| Crystal | Space group | Case | Method | Remark | Result | experiment |
|---|---|---|---|---|---|---|
| PbSnO₃ (lead tin oxide) | I4/mcm, no. 140 | +1.5% biaxial strain in the (001) plane | rMS-RPBEl | - | V/N 14.1 Å³/atom | unstrained PbSnO3 (Fd-3m): volume 15.39 Å³/atom (diffraction) |
| Pd₆Si (palladium silicide) | P4/mmm, no. 123 | at 6 GPa | PBEsol | - | V/N 14.3 Å³/atom | - |
| Ge₂SSe | R3m, no. 160 | - | rVV10 | - | calculated band gap 0.34 eV | Ge2SSe (alloy, Pnma): band gap 1.38 eV (polarised absorption and photoreflectance) |
| PtNi2In | I-4m2 | - | r2SCAN+rVV10 | - | DOS within ~0.2 eV of EF 1.262 states/eV per atom; mean Fermi speed 2.387 10⁵ m/s | - |
| K₂TlInSb₂ (potassium thallium indium antimonide) | Cm, no. 8 | - | PBEsol | - | E_f -0.29 eV/atom | - |
| In₅Ga₃P₈ (indium gallium phosphide) | C2/m, no. 12 | - | PBEsol | doubtful | DOS within ~0.4 eV of EF 0.447 states/eV per atom | - |
| Ta-Co-Ti compound TaCo₆Ti₅ | Cmmm, no. 65 | at 10 GPa | mTASK | - | DOS within ~0.4 eV of EF 0.542 states/eV per atom; spin polarization around the Fermi energy 65.19 %; largest atomic spin magnetic moment 1.445 Bohr magnetons | - |
| Si4H8N2S2 | C2/c | -3% biaxial strain in the (100) plane | DD-r2SCANH | - | calculated band gap 5.75 eV | - |
| WS₂ (tungsten sulfide) | P-6m2, no. 187 | at 0.5 GPa | r2SCAN+D3(BJ) | - | V/N 18.3 Å³/atom | WS2 (R3m) at ambient pressure: volume 17.74 Å³/atom (diffraction) |
| Ba₂SnI₆ (barium tin iodide) | R-3m, no. 166 | - | r2SCAN | - | electron effective mass m* 0.48 m₀ | - |
| HBr | Fm-3m, no. 225 | - | LDA | - | V/N 13.3 Å³/atom | HBr (Cmc21): volume 23.36 Å³/atom (diffraction) |
| Sc-Ag-Ni-Mg compound Sc₄AgNi₂Mg | R-3m, no. 166 | - | PBEsol | - | bulk modulus K 89 GPa | - |